tetragonal Zr2RuPt3Si4 (space group P-4m2, No. 115) | DFT (PBEsol) | DOS within ~0.2 eV of EF: 0.336 states/eV per atom
monoclinic Ag7Co3 (space group C2/m, No. 12) | DFT (PBEsol) | net spin moment: 0.50 μB per atom
tetragonal Ta2Ir5RuGe4 (space group I4/mmm, No. 139) | MACE-MPA-0 (machine-learned potential) | E_f: -0.31 eV per atom
orthorhombic SrPdSn2 (space group Cmcm, No. 63) | PET-OMat-S (machine-learned potential) | E_f: -0.68 eV per atom
L21 TiCu2Al | DFT (PBEsol) | E_f: -0.32 eV per atom
cubic NaAgMnH6 (space group F-43m, No. 216) | rSCAN (remark: doubtful: it includes the strain energy of another functional's geometry) | E_f: 0.06 eV per atom
tetragonal La2Zn5Al3 (space group P-4m2, No. 115) | DFT (PBEsol) | frequency of the lowest Γ-point optical mode (negative values denote imaginary frequencies): 57.48 1/cm
orthorhombic BeCu2SiS4 (space group Ama2, No. 40) | DFT (PBEsol) | effective mass of electrons: 0.47 mₑ
Mo5Pt4Mn (space group P4/mmm) | DFT-LDA (remark: doubtful) | DOS within ~0.2 eV of EF: 0.861 states/eV per atom
rhombohedral C5P4 (space group R3c, No. 161) | r2SCAN+D3(BJ) | cell volume per atom: 21.4 Å3/atom
Co2Ni12CuAg (space group Cmmm) | SevenNet-0 (machine-learned potential) | bulk modulus B0: 194 GPa
hexagonal aluminium nitride (space group P6_3/mmc, No. 194) | HSE06@PBE | calculated direct band gap: 3.897 eV; vs measured: AlN (F-43m): smallest direct gap 5.93 eV (film, spectroscopic ellipsometry)
hexagonal Sc5Ge3 (space group P6_3/mcm, No. 193), uniaxial [1-100] strain of +1.6% | DFT (r2SCAN) | a-axis lattice constant: 8.025 angstrom | lattice parameter c: 5.885 angstrom | density: 4.523 g/cm^3 | ⟨dNN⟩: 2.760 angstrom | minimum first-shell coordination distance d_min of Ge: 2.722 angstrom | maximum distance from Ge to its first-shell neighbors: 3.417 angstrom; vs measured: unstrained Sc5Ge3 (hexagonal, P63/mcm): a = 7.94, c = 5.88 Å
monoclinic cadmium metaniobate (space group C2/m, No. 12) | DFT (r2SCAN) | maximum distance from Cd to its first-shell neighbors: 2.389 angstrom
monoclinic Mg2Zn4Se4TeS (space group Cm, No. 8) | PET-OMat-S (machine-learned potential) | E_f: -0.84 eV per atom
orthorhombic Sr2Os4GeP3 (space group Amm2, No. 38), keeping the Sr2Fe4GeP3 lattice | DFT (PBEsol) | DOS within ~0.2 eV of EF: 0.469 states/eV per atom
monoclinic Ta2Se3 (space group P2_1/m, No. 11) | TPSS | DOS within ~0.2 eV of EF: 0.428 states/eV per atom
trigonal Si3C2Sn (space group P3m1, No. 156), (0001) biaxial strain, ε = +0.75% | hybrid DFT (HSE06) | DOS within ~0.4 eV of EF: 0.069 states/eV per atom | total energy per atom referenced to zero strain: 1.659 meV per atom | mean biaxial stress (tension positive): 2.281 GPa
La4Ge2SSe (space group Cmmm), at 0.5 GPa | SCAN | DOS within ~0.2 eV of EF: 0.240 states/eV per atom
tetragonal Zr3TiO8 (space group I-42m, No. 121) | HLE17 | effective mass of electrons: 3.36 mₑ
monoclinic C6H3Cl3 (space group C2/c, No. 15), 3 GPa | HSE06+D3 | a-axis lattice constant: 9.070 angstrom | b lattice parameter: 10.83 angstrom | lattice parameter c: 6.587 angstrom | density: 2.010 g/cm^3 | ⟨dNN⟩: 1.311 angstrom | minimum first-shell coordination distance d_min of H: 1.079 angstrom
tetragonal BiSO (space group I4/mmm, No. 139) | DFT (PBEsol) | cell volume per atom: 18.5 Å3/atom
orthorhombic Ta5VRhSb (space group Pmm2, No. 25) | hybrid DFT (HSE06) | net spin moment: 0.24 μB per atom
tetragonal Ca2Ir4CdSi3 (space group P-4m2, No. 115) | DFT (PBEsol) | E_f: -0.68 eV per atom
rhombohedral Zr6O3N (space group R32, No. 155), R32 atomic arrangement with 50% mixed pairs | DFT (r2SCAN) | cell volume per atom: 14.4 Å3/atom
trigonal MgHf2Ni4Al (space group P-3m1, No. 164), (10-10) biaxial strain, ε = +1% | DFT (r2SCAN) | DOS within ~0.2 eV of EF: 0.590 states/eV per atom | total energy per atom referenced to zero strain: 1.888 meV per atom | mean biaxial stress (tension positive): 2.237 GPa
tetragonal PtPdIn4 (space group P4/mmm, No. 123), keeping the PtPdSn4 lattice | DFT (PBEsol) | DOS within ~0.2 eV of EF: 0.410 states/eV per atom
cubic MgLa3O (space group Pm-3m, No. 221) | DFT-LDA | DOS within ~0.2 eV of EF: 0.804 states/eV per atom
hexagonal GaB2As3 (space group P6_3mc, No. 186), (0001) biaxial strain, ε = +0.5% | PET-OMat-S (machine-learned potential) | total energy per atom referenced to zero strain: 0.510 meV per atom | mean biaxial stress (tension positive): 0.962 GPa
monoclinic Pb3Te2Br2 (space group C2/m, No. 12), (001) biaxial strain, ε = +0.75% | DFT (r2SCAN) | calculated bandgap: 1.43 eV
rhombohedral Sc4Tl4Te7Se (space group R3m, No. 160) | r2SCANh | calculated direct band gap: 1.055 eV
VNiBi (space group P63/mmc) | rMS-RPBEl (remark: not the ground state) | net spin moment: 0.67 μB per atom